- In6AsN5 [P31m, trigonal]: DFT-LDA (remark: doubtful: it includes the strain energy of another functional's geometry) formation energy -0.1 eV per atom
- AgAlTiSe4 [I-4, tetragonal]: HSE06 hybrid DFT volume 27 Å³ per atom
- Cs2LiNF6 [Fm-3m, cubic], P = 3 GPa: HSE06 hybrid DFT (remark: without LO-TO splitting) highest zone-center phonon frequency 466 cm⁻¹
- IF5 (iodine(V) fluoride) [Cmc21, orthorhombic], P = 4 GPa: rev-vdW-DF2 volume 14 Å³ per atom [experimental value: IF5 (C2/c) at ambient pressure: volume 15.91 Å³/atom (diffraction)]
- NaLaZr2O6 [P4/mmm]: MACE-MPA-0 (machine-learned potential) lowest optical phonon at the zone centre (negative if imaginary) -97.17 cm⁻¹
- Mn4CoIr7 [C2, monoclinic]: MACE-MPA-0 (machine-learned potential) (remark: not the ground state) shear modulus (Hill average) 140.4 GPa, Young's modulus (Hill average) 351.0 GPa, Poisson's ratio (Hill average) 0.250, longitudinal speed of sound in a polycrystal 5.025 km/s, transverse speed of sound in a polycrystal 2.902 km/s, elastic Debye temperature 403.0 K
- ordered SnPbSe0.5Te1.5 [I4/mmm, tetragonal]: PET-OMAD-S (machine-learned potential) volume 31 Å³ per atom
- Gd3HfO [P-4m2]: HSE06 hybrid DFT theoretical band gap 0.0 eV
- AgCu8 [P-31m, trigonal]: OFR2 (remark: doubtful: it includes the strain energy of another functional's geometry) formation energy 0.1 eV per atom
- Fe2Rh5Pt [I4/mmm, tetragonal]: PBEsol+DMFT largest lasting moment of a d shell in the paramagnet 2.641 μB, largest instantaneous moment of a d shell 2.885 μB
- Sc3As2Se [P-3m1, trigonal], +1.5% [11-20] uniaxial strain: MVS reflectance at 589 nm 29.74 %, refractive index at 589 nm 3.008, extinction coefficient at 589 nm 1.030, refractive index at 193 nm 1.766, extinction coefficient at 193 nm 1.567
- LaCuAl4Ge2 [R-3m, rhombohedral]: WC density of states within about 0.2 eV of the Fermi level 0.195 states/eV per atom
- Hf3In2 [R-3m, rhombohedral], P = 1 GPa: DFT-LDA theoretical band gap 0.0 eV
- B3 magnesium telluride, -4.5% [111] uniaxial strain, lateral dimensions fixed: revPBE0 theoretical band gap 4.0 eV [experimental value: unstrained MgTe (F-43m): band gap 3.6 eV]
- V3Ta5 [P4/mmm, tetragonal]: PET-OMat-S (machine-learned potential) formation energy 0.0 eV per atom
- Cd3GeS3Te [Amm2, orthorhombic], biaxial ε_∥ = -1.5%, (001) plane: HSE06 hybrid DFT mean electron effective mass 0.40 electron masses
- K2TeAt6 [I4/m, tetragonal]: HSE06 hybrid DFT volume 47 Å³ per atom
- ordered K1.5Rb1.5H2F [C2, monoclinic]: DFT (PBEsol) lowest optical phonon at the zone centre (negative if imaginary) 62.12 cm⁻¹, mean electronic relative permittivity 2.603, long-wavelength refractive index (mean over directions) 1.613
- ordered Mg0.5Zn0.5Se [P-6m2, hexagonal], +1% [0001] uniaxial strain: DFT (PBEsol) mean transverse strain -0.223 %
- ordered Hf0.5Zr0.5GeO4 [P-42m, tetragonal]: DSH reflectance at 589 nm 12.76 %, refractive index at 589 nm 2.111, extinction coefficient at 589 nm 0.000, refractive index at 193 nm 2.423, extinction coefficient at 193 nm 0.312
- Ir3Al [I4/mcm, tetragonal]: PET-MAD-S 1.6 (machine-learned potential) volume 14 Å³ per atom
- Sn2SeO5 [P-421c]: SevenNet-0 (machine-learned potential) lowest optical phonon at the zone centre (negative if imaginary) 21.27 cm⁻¹
- ordered Sr2Zn0.5Cd0.5Si2OS6 [P-4, tetragonal]: RS-DDH theoretical band gap 5.0 eV
- C6H5IN2 [P-1]: PET-MAD-S 1.6+D3(BJ) (machine-learned potential) volume 13 Å³ per atom
- TiNbRu2Co2 [Imm2, orthorhombic]: MS-PBEl (remark: doubtful: it includes the strain energy of another functional's geometry) formation energy -0.2 eV per atom
- LuInS3 [Cmc21]: HSE06+D3(BJ) onset of strong absorption (10 per μm) 3.950 eV, reflectance at 589 nm 17.81 %, refractive index at 589 nm 2.461, extinction coefficient at 589 nm 0.000, refractive index at 193 nm 2.325, extinction coefficient at 193 nm 1.473
- C10H4N2S2 [P21/c, monoclinic]: rVV10 mean electron effective mass 2.39 electron masses
- KAlTe2 [Immm, orthorhombic]: DD-r2SCANH theoretical smallest direct gap 3.163 eV
- CsAg2P [I41/amd, tetragonal]: HSE06 hybrid DFT theoretical smallest direct gap 1.846 eV
- PtFeNi4 [Pmmm, orthorhombic]: PBEsol+DMFT largest lasting moment of a d shell in the paramagnet 2.517 μB, largest instantaneous moment of a d shell 2.760 μB
- Ba2TaO4 [I4/mmm, tetragonal], -0.8% [001] uniaxial strain: r2SCAN+rVV10 volume 16 Å³ per atom
- Hf4IrZn3 [Pmmm, orthorhombic]: DFT-LDA density of states within about 0.2 eV of the Fermi level 0.528 states/eV per atom